Calculated properties

Li3NbS2Se2 (Cc, no. 9); MACE-MPA-0+D3(BJ) (machine-learned potential); volume per atom: 27 A^3/atom
Pb5S3SeTe (R3m); SevenNet-l3i5 (machine-learned potential); volume per atom: 29 A^3/atom
rock-salt YTe (Fm-3m, no. 225); HSE06 hybrid DFT; volume per atom: 29 A^3/atom [experiment: volume 28.30 Å³/atom (diffraction)]
BaMg2Cd3 (P4/mmm, no. 123); r2SCAN+rVV10; volume per atom: 25 A^3/atom
TiNb (Pmmn, no. 59); HISS+SOC; volume per atom: 18 A^3/atom
Ta2Co2AlBi (I-42d, no. 122); DFT (PBEsol); volume per atom: 17 A^3/atom
AgCuCdSiS4 (I-4); r2SCAN0 (remark: doubtful: the cell isn't fully relaxed); volume per atom: 21 A^3/atom
MgTaAu6 (P4/mmm, no. 123); r2SCAN meta-GGA; volume per atom: 18 A^3/atom
CuAuLi8 (I41/a), -0.5% biaxial strain in the (001) plane; DFT (PBEsol); volume per atom: 16 A^3/atom
K2NaZrOF5 (I4mm, no. 107); SevenNet-l3i5 (machine-learned potential); volume per atom: 17 A^3/atom
LaSc3Co4Ge2Si2 (I4mm, no. 107), biaxial ε∥ = -2%, (001) plane; DFT (PBEsol); volume per atom: 16 A^3/atom
Se (R-3m); BLYP+D3(BJ); volume per atom: 27 A^3/atom [experiment: Se (P21/c): volume 29.81 Å³/atom (299 K, diffraction)]
MnFe3Co3 (Fmm2, no. 42); MEAM (force field); volume per atom: 11 A^3/atom
S (P-1, no. 2), under 1 GPa; PET-MAD-S 1.6+D3(BJ) (machine-learned potential); volume per atom: 24 A^3/atom [experiment: S (Fddd) at ambient pressure: volume 25.78 Å³/atom (diffraction)]
Cs2PbTe2 (Ibam, no. 72), biaxial ε∥ = -1.2%, (001) plane; HSE06 hybrid DFT; volume per atom: 51 A^3/atom
CaSc2SiO6 (Cc); rigid-ion Morse (force field); volume per atom: 13 A^3/atom
MgZn4S4Se (Imm2, no. 44); PET-MAD-S 1.6 (machine-learned potential); volume per atom: 21 A^3/atom
Ta5Nb4 (Fmmm, no. 69), uniaxial strain ε = -2.25% along [010]; DFT (PBEsol); volume per atom: 17 A^3/atom
D03 Fe3Ge, uniaxial strain ε = +1.5% along [111]; MACE-MPA-0 (machine-learned potential); volume per atom: 12 A^3/atom [experiment: unstrained Fe3Ge (P63/mmc): volume 12.21 Å³/atom (diffraction)]
Nb3Cr3Ge2 (R32, no. 155); r2SCAN meta-GGA; volume per atom: 14 A^3/atom
InAlSb2 (R3m, no. 160), biaxial ε∥ = +2%, (0001) plane; DFT (PBEsol); volume per atom: 33 A^3/atom
BaSrH2Br4 (P1, no. 1), ordered P1 structure with 58% unlike-atom pairs; r2SCAN meta-GGA; volume per atom: 29 A^3/atom
CoPt3Ni4 (P4/mmm); r2SCAN meta-GGA; volume per atom: 13 A^3/atom
MgPd5Ga2 (I4/mmm, no. 139); DFT (PBEsol); volume per atom: 15 A^3/atom
Na2SiSe3 (P2_1/c, no. 14); DFT (PBEsol); volume per atom: 26 A^3/atom
Zn3Ga3Si2TaO14 (P321, no. 150); DFT (PBEsol); volume per atom: 11 A^3/atom
La2NiCdO6 (R-3, no. 148), ordered R-3 structure with 50% unlike-atom pairs; r2SCAN meta-GGA; volume per atom: 13 A^3/atom
HfZr2NiSi4 (Pm, no. 6); r2SCAN meta-GGA; volume per atom: 17 A^3/atom
MoSn3S7Te (P3m1, no. 156); r2SCAN+rVV10; volume per atom: 23 A^3/atom
TaSi2 (C2/m, no. 12), uniaxial strain ε = -3% along [001]; DFT (PBEsol); volume per atom: 16 A^3/atom [experiment: unstrained TaSi2 (P6422): volume 14.47 Å³/atom (diffraction)]
Pd2AuIn (P4/mmm, no. 123); r2SCAN meta-GGA; volume per atom: 17 A^3/atom
AgSbF4 (Pmn2_1, no. 31); DFT (PBEsol); volume per atom: 14 A^3/atom